lanthanum yttrium oxide (LaYO3) (R32) by GGA-PBEsol => volume 15.7 Å³ per atom
Ba2PbZn3O6 (C2) by MACE-MPA-0 (machine-learned potential) => highest zone-centre vibration of the computed cell 568.2 cm⁻¹, energy of mixing from BaZnO2 and PbZnO2 in the P3121 structure -1.590 meV/atom
cesium manganese phosphide (CsMn2P2) (I4/mmm), (101) facet, 3.6 Å film by LDA => magnetic moment 1.25 μB per atom
zincblende InP (F-43m) by AM05 => volume 25.9 Å³ per atom; vs measured: volume 25.41 Å³/atom (diffraction)
Ba2SrCaTi4O12 (I4/mmm) by HSE (remark: doubtful: it includes the strain energy of another functional's geometry) => energy of mixing from BaSrTi2O6 and BaCaTi2O6 in the P4/mmm structure 1.034 meV/atom
AuSbO4 (C2/c) by GGA-PBE => density 6.092 g/cm³, mean distance to the nearest neighbour 1.984 Å, lattice constant a 8.759 Å, lattice constant b 7.215 Å, lattice constant c 6.615 Å, β of the conventional cell 93.54 °
In6TeSe2S3 (Cm) by PBE+D3(BJ) => bulk modulus 27 GPa
GeSi7 (Amm2), In substituting for Ge, 1 in 4 by r²SCAN => lattice constant a 3.858 Å, lattice constant b 7.782 Å, lattice constant c 11.03 Å, mean distance from the doped site to its 4 nearest neighbours 2.543 Å, change in volume per atom 1.470 %
chromium sulfide (Cr2S3) (R-3), neutral Cr vacancy (V_{Cr}) (site 2 of 3), 30-atom cell, Cr-rich by GGA-PBE (remark: doubtful: it includes the strain energy of another functional's geometry) => formation energy 2.60 eV
intermetallic ScGa2 (Fd-3m) by r²SCAN => volume 17.2 Å³ per atom; vs measured: ScGa2 (Imma): volume 18.06 Å³/atom (diffraction)
fcc Cu(001) surface, 19.6 Å film by EAM (force field) => surface energy 1.29 J/m²; vs measured: Cu (Fm-3m): mean surface energy 1.67 J/m²
cobalt iridium chloride (CoIrCl6), sheet by GGA-PBE => electron affinity 5.33 eV
In2CS(11-20) surface (P3m1), 3.8 Å film by rSCAN => theoretical smallest direct gap 1.751 eV
HfTiN2 (Pmmn) by MACE-MPA-0 (machine-learned potential) => lowest optical phonon at the zone centre (negative if imaginary) 110.1 cm⁻¹
AlB2-type HfB2 (P6/mmm), Hf-site Sc (Sc_{Hf}), 1 in 8 by r²SCAN => lattice constant a 3.135 Å, lattice constant c 3.480 Å, mean distance from the doped site to its 12 nearest neighbours 2.509 Å, change in volume per atom 0.140 %
BiPO4(001) surface (Cmcm), 10.8 Å film by GGA-PBEsol => ionization energy 7.29 eV